First-principles data

When tetragonal Ti$_{2}$PbSrO$_{6}$ in I$\bar{4}$2m (keeping the SrCaTi$_{2}$O$_{6}$ lattice) is calculated with GGA-PBE, the nearest-neighbor distance averaged over all atoms is 2.087 angstrom and the mean distance between the lead site and the 8 closest atoms is 2.685 angstrom.
Experimentally, unstrained ZnAu (Pm-3m) has a volume of 15.48 Å³/atom (diffraction). When B2 ZnAu in Pm$\bar{3}$m (-3.6% biaxial strain parallel to (001)) is calculated with r²SCAN, the volume per atom is 15.7 Å³ per atom.
When LaLuCO in R3m is calculated with GGA-PBE, the volume per atom is 16.7 Å³ per atom.
When orthorhombic PbCd$_{3}$S$_{4}$ in Cmmm is calculated with BLYP, the density of states within about 0.2 eV of the Fermi energy is 0.088 states/eV per atom.
When orthorhombic CaKBr$_{2}$I in Pmma is calculated with AM05, the minimum optical phonon frequency ω$_{min}$ at the Γ point (imaginary modes negative) is -42.36 cm-1.
When monoclinic NiCd$_{7}$O$_{8}$ in Cm is calculated with r²SCAN, the largest single-site spin moment (m$_{max}$) is 1.690 Bohr magnetons.
We ran GGA-PBEsol on ZrWTe8 in P422 (-2% biaxial strain in the (110) plane) and found that its out-of-plane strain ε$_{⊥}$ for the (110) orientation is 1.090 %.
When rhombohedral Nb$_{2}$Ge$_{3}$C$_{5}$ in R3m is calculated with PET-OMAD-S (machine-learned potential), the E$_{form}$ is 0.39 eV/atom.
When monoclinic VTaSe$_{5}$ in Pm is calculated with MACE-MPA-0 (machine-learned potential), the Hill shear modulus is 4.90 GPa, the VRH Young's modulus is 12.16 GPa, the Poisson's ratio (Voigt–Reuss–Hill average) is 0.242, the polycrystalline longitudinal sound velocity is 1.738 km/s, the polycrystalline transverse sound velocity is 1.014 km/s and the Θ$_{D}$ (elastic) is 106.3 K.
We ran GGA-PBEsol on cubic TiHfSnBaO$_{6}$ in F$\bar{4}$3m and found that its crystal density is 7.329 g/cm3, its nearest-neighbor distance averaged over all atoms is 2.153 angstrom, its a-axis lattice constant is 8.063 angstrom and its mean distance between the barium site and the 12 closest atoms is 2.851 angstrom.
When monoclinic InVLi$_{2}$O$_{4}$ in P2/m is calculated with GGA-PBE, the mean distance between the indium site and the 6 closest atoms is 2.188 angstrom.
We ran PET-MAD-S 1.6 (machine-learned potential) on rhombohedral MgPb$_{3}$Se$_{4}$ in R$\bar{3}$m and found that its bulk modulus B is 51 GPa.